Task: estimate the DFT (PBEsol) result for SnPbCd₆Se₆Te₂ in Pm.
Answer: DOS within ~0.4 eV of E_F 0.145 states/eV per atom

Q: What does DFT (r2SCAN) give for MoPd₄Au₃ in I4/mmm?
A: The DOS within ~0.4 eV of E_F is 0.776 states/eV per atom.

Task: estimate the DFT (LDA) result for HfTaTeSSe₂ in Pm.
Answer: DOS within ~0.4 eV of E_F 0.456 states/eV per atom

Task: estimate the DFT (LDA) result for Fe₂Ni₉Pb in P4/mmm.
Answer: DOS within ~0.4 eV of E_F 0.874 states/eV per atom, spin polarisation near the Fermi level -40.91 % and maximum local spin moment 2.877 Bohr magnetons

Task: estimate the BLYP result for HfNiPb in Pnma.
Answer: DOS within ~0.4 eV of E_F 0.584 states/eV per atom

Task: estimate the r²SCAN+SOC result for Nb₁₁W in Immm (under an applied pressure of 20 GPa).
Answer: DOS within ~0.4 eV of E_F 1.169 states/eV per atom

Task: estimate the DFT (PBEsol) result for Ti₅C₆ in Cmmm (constrained to the Ti₅B₆ lattice).
Answer: DOS within ~0.4 eV of E_F 0.386 states/eV per atom

Q: What does r²SCAN+rVV10 give for Ti4Te5S3 in Cm?
A: The DOS within ~0.4 eV of E_F is 0.381 states/eV per atom.

Q: What does HSEsol give for AlGaNAs in Pmm2 (Pmm2 order with 22% unlike pairs)?
A: The DOS within ~0.4 eV of E_F is 0.084 states/eV per atom.

Q: What does optB88-vdW give for NbMoWPt₂Si₆ in P1 (P1 ordering, 100% unlike pairs) (remark: doubtful: the average over energy may be far from the value at the Fermi level itself, and can even change the other way)?
A: The DOS within ~0.4 eV of E_F is 0.474 states/eV per atom.

Q: What does PBEsol+D3(BJ) give for Ag₇Cu₂Sn₃ in P3m1?
A: The DOS within ~0.4 eV of E_F is 0.323 states/eV per atom.

Task: estimate the DFT (r2SCAN) result for WMoC in Pca2₁ (uniaxial strain ε = +1.6% along [001]).
Answer: DOS within ~0.4 eV of E_F 0.501 states/eV per atom, strain energy 3.833 meV atom⁻¹ and σ (uniaxial, tension positive) 6.176 GPa

Q: What does MGGAC give for hcp Fe (uud state)?
A: The DOS within ~0.4 eV of E_F is 0.877 states/eV per atom, the spin polarisation near the Fermi level is -12.22 % and the maximum local spin moment is 2.418 Bohr magnetons.
Experimentally, Fe (γ, Fm-3m) has an ordered moment of 0.7 μB (for Fe, neutron diffraction).

Q: What does rev-vdW-DF2 give for Ta₂WVTe₈ in P3m1 (remark: doubtful)?
A: The DOS within ~0.4 eV of E_F is 0.560 states/eV per atom.

Task: estimate the DFT (PBEsol) result for Rh₄Pt₆Ni₂CuAu₃ in P1.
Answer: DOS within ~0.4 eV of E_F 1.332 states/eV per atom, spin polarisation near the Fermi level -5.44 % and maximum local spin moment 0.536 Bohr magnetons

Q: What does DFT (PBEsol) give for YMn₃Ga₉ in C2/m (uniaxial strain ∥ [001]: +3%, transverse dimensions constant)?
A: The DOS within ~0.4 eV of E_F is 0.636 states/eV per atom, the spin polarisation near the Fermi level is -16.59 %, the maximum local spin moment is 1.878 Bohr magnetons and the σ (uniaxial, tension positive) is 4.697 GPa.

Q: What does DFT (r2SCAN) give for HfZr2Ni4As4 in Pm (on the lattice of HfZr2Pd4As4)?
A: The DOS within ~0.4 eV of E_F is 0.416 states/eV per atom.

Q: What does DFT (r2SCAN) give for MnCoSi in Cm (remark: not the ground state; doubtful)?
A: The DOS within ~0.4 eV of E_F is 0.407 states/eV per atom, the spin polarisation near the Fermi level is 43.51 % and the maximum local spin moment is 3.078 Bohr magnetons.
Experimentally, MnCoSi (Pnma) has an ordered moment of 2.6 μB (for Mn, at 4.2 K, by neutron diffraction).

Task: estimate the BEEF-vdW result for In₉Al₃O₂ in P-3m1.
Answer: DOS within ~0.4 eV of E_F 0.389 states/eV per atom

Task: estimate the DFT (LDA) result for Zr₆AlGa₂N₃ in C2/m.
Answer: DOS within ~0.4 eV of E_F 0.383 states/eV per atom

Task: estimate the DFT (PBEsol) result for Ru₃Pd₃Al₅Sn in Cmm2 ((001) biaxial strain, ε = +0.5%).
Answer: DOS within ~0.4 eV of E_F 0.251 states/eV per atom, strain energy 0.696 meV atom⁻¹ and average in-plane normal stress (+ tensile, − compressive) 1.623 GPa

Q: What does DFT (PBEsol) give for MnPtTe in R3m (uniaxial strain ε = -1.5% along [1-100])?
A: The DOS within ~0.4 eV of E_F is 0.314 states/eV per atom, the maximum local spin moment is 4.036 Bohr magnetons, the strain energy is 0.604 meV atom⁻¹ and the σ (uniaxial, tension positive) is -0.725 GPa.

Q: What does DFT (PBEsol) give for Ag₃Te₆BrCl₂ in P1?
A: The DOS within ~0.4 eV of E_F is 0.250 states/eV per atom.

Q: What does DFT (r2SCAN) give for Hf₄CoP in P4/mcc (uniaxial strain ε = -2.25% along [001])?
A: The DOS within ~0.4 eV of E_F is 0.874 states/eV per atom and the σ (uniaxial, tension positive) is -4.471 GPa.